According to DFT-PBEsol, rhombohedral Mn₃PdFe₃ (R3, no. 146) (remark: doubtful) has an electronic density of states near the Fermi level (within about 0.2 eV) of 1.379 states/eV per atom. According to DFT (LDA), TaNb3AsP3 (Cm) (remark: doubtful) has an electronic density of states near the Fermi level (within about 0.2 eV) of 0.141 states/eV per atom. According to PBE+D3(BJ), 1T-TiSe₂ (P3̄m1, no. 164) (at 1 GPa) has an electronic density of states near the Fermi level (within about 0.2 eV) of 0.314 states/eV per atom and an average Fermi velocity of 4.339 10⁵ m/s. According to DFT-PBEsol, Mg3Au (P63/mmc) (-0.8% biaxial strain in the (0001) plane) has an electronic density of states near the Fermi level (within about 0.2 eV) of 0.298 states/eV per atom, a ΔE vs. the undeformed cell of 1.326 meV atom⁻¹ and an avg. in-plane stress (+ = tension) of -1.284 GPa. According to DFT-PBEsol, PbGe (P63mc) (on the lattice of SnGe) has an electronic density of states near the Fermi level (within about 0.2 eV) of 0.127 states/eV per atom. According to DFT (r2SCAN), tetragonal Re₂AgGa (P4/mmm, no. 123) (at 4 GPa) has an electronic density of states near the Fermi level (within about 0.2 eV) of 0.822 states/eV per atom and an average Fermi velocity of 4.601 10⁵ m/s. At the LDA+SOC level, trigonal CuGeAl₂Se₅ (P3m1, no. 156) shows an electronic density of states near the Fermi level (within about 0.2 eV) of 0.389 states/eV per atom. According to DFT-PBE, rhombohedral ordered HgS₀.₅Te₀.₅ (R3m, no. 160) has an electronic density of states near the Fermi level (within about 0.2 eV) of 0.072 states/eV per atom. Experiment gives NbN (hexagonal epsilon-NbN, P63/mmc) a shear modulus of 200.5 GPa (ceramic, 300 K, ultrasonic interferometry). Experiment gives NbN (hexagonal) a Young's modulus of 480 GPa. At the DFT-PBE level, anti-NiAs-type NbN shows an electronic density of states near the Fermi level (within about 0.2 eV) of 0.204 states/eV per atom, a VRH shear modulus G of 197.0 GPa, a Hill-averaged Young's modulus of 489.3 GPa, an elastic stiffness coefficient c11 of 579.5 GPa, an elastic stiffness coefficient c12 of 208.2 GPa and an elastic stiffness coefficient c13 of 162.1 GPa. At the DFT-PBEsol level, cubic Ca₆BiSiN₂ (Fm3̄m, no. 225) shows an electronic density of states near the Fermi level (within about 0.2 eV) of 0.506 states/eV per atom. At the DFT (r2SCAN) level, trigonal WMo₂CrN₄ (P3m1, no. 156) shows an electronic density of states near the Fermi level (within about 0.2 eV) of 0.484 states/eV per atom. At the optB88-vdW level, orthorhombic FeCoPtNi (Pmmm, no. 47) shows an electronic density of states near the Fermi level (within about 0.2 eV) of 0.684 states/eV per atom, a spin polarization P close to the Fermi level of -36.90 % and a maximum local spin moment of 2.821 Bohr magnetons. According to DFT (r2SCAN), hexagonal Be₅Hf (P6/mmm, no. 191) has an electronic density of states near the Fermi level (within about 0.2 eV) of 0.213 states/eV per atom. At the DFT-PBE level, a two-dimensional crystal of PdTa₂S₃Se₃ (+2.4% in-plane uniaxial strain perpendicular to the shortest lattice vector) shows an electronic density of states near the Fermi level (within about 0.2 eV) of 0.133 states/eV per atom, a ΔE vs. the undeformed cell of 4.848 meV atom⁻¹ and a 2D uniaxial stress σ (positive in tension) of 1.903 N/m. At the DFT-PBE level, rutile CrO₂ (-2.4% biaxial strain in (110), no Poisson relaxation) shows an electronic density of states near the Fermi level (within about 0.2 eV) of 0.224 states/eV per atom, a spin polarization P close to the Fermi level of 100 % and a maximum local spin moment of 2.217 Bohr magnetons. According to DFT (r2SCAN), tetragonal ordered Si₀.₅Sn₀.₅ (I4̄m2, no. 119) (at 2 GPa) has an electronic density of states near the Fermi level (within about 0.2 eV) of 0.373 states/eV per atom and an average Fermi velocity of 12.94 10⁵ m/s.